Computed values

In2PAs in #216 was studied in r2SCAN, where its formation energy from the elements equals -0.37 eV atom⁻¹.
Ba2FeNbO6 (BFN) in #225 was studied in SCAN (remark: doubtful: it includes the strain energy of another functional's geometry), where its energy per atom referenced to the P4/mmm structure equals -32.96 meV/atom.
Experiment gives MnCl2 (hexagonal, R-3m) a formation enthalpy of -481.3 kJ/mol. Within LDA, MnCl2 (manganese dichloride) in #225 (remark: not the ground state) is found to have a formation energy from the elements of -0.92 eV atom⁻¹.
Within PET-OMAD-S+D3(BJ) (machine-learned potential), YGaAl2N4 in P-42m is found to have a compression modulus of 169 GPa.
In the lab, unstrained NbRu2Al (Fm-3m) shows a volume of 14.43 Å³/atom (diffraction). Within MACE-MPA-0 (machine-learned potential), intermetallic NbRu2Al in #123 (uniaxially strained by +1.2% along [100]) is found to have an average volume per atom of 15.0 Å^3/atom.
An isolated sheet of MoSeTe (+2.4% equibiaxial in-plane strain) was studied in HSEsol (remark: doubtful), where its VBM depth below vacuum equals 6.02 eV.
Ge2Sb2Te5 (GST-225) in #8 ((001)-plane biaxial strain: -2%) was studied in PBE, where its longest Sb bond length in the first coordination shell equals 3.324 Å and its strain perpendicular to the (001) plane equals 0.888 %.
Within LDA, InCu3O2 (indium copper oxide) in #64 is found to have a theoretical bandgap energy of 0.00 eV.
Al3InN4 (aluminum indium nitride) in #186 ((0001)-plane biaxial strain: +3%) was studied in PBE, where its theoretical bandgap energy equals 2.32 eV.
Ca2TiGeN4 in #82 ((001)-plane biaxial strain: -2%) was studied in PBEsol, where its electron effective mass m* equals 0.97 m_0.
SnZrO3 (tin zirconium oxide) in #160 was studied in r2SCAN, where its average volume per atom equals 14.7 Å^3/atom.
Measurements on GeTe2O6 (P21/c) find a volume of 14.81 Å³/atom (293 K, diffraction). GeTe2O6 in #14 was studied in r2SCAN, where its average volume per atom equals 15.3 Å^3/atom.
Within PBEsol, TiWN2 (titanium tungsten nitride) in #187 (pressure: 2 GPa) is found to have a cell parameter a of 2.861 Å, a unit-cell parameter c of 5.403 Å, a crystallographic density Dx of 11.26 g/cc, an average nearest-neighbor distance of 2.125 Å and an average distance from the W site to its 6 nearest neighbors of 2.116 Å.
Within GLLB-SC, Cd4S3Se in #156 ((0001)-plane biaxial strain: -1.5%) is found to have a mh* (harmonic average over directions) of 0.424 m_0.
Within PBEsol, Na2PtH6 (sodium platinum hydride) in #225 ((001)-plane biaxial strain: +1%) is found to have a lowest Γ-point phonon frequency excluding acoustic modes (imaginary reported as negative) of 135.9 1/cm, a direction-averaged optical dielectric constant of 3.397, a mean long-wavelength refractive index of 1.843 and a birefringence n∥ − n⊥ relative to the optic axis of 0.001.
Within rev-vdW-DF2, Ge4SSe3 in Pm (-0.8% biaxial strain in the (001) plane) is found to have a cell parameter a of 4.336 Å, a lattice parameter b of 3.808 Å, a unit-cell parameter c of 10.91 Å, a crystallographic density Dx of 5.157 g/cc, an average nearest-neighbor distance of 2.540 Å and a minimum distance from S to its nearest neighbors of 2.439 Å.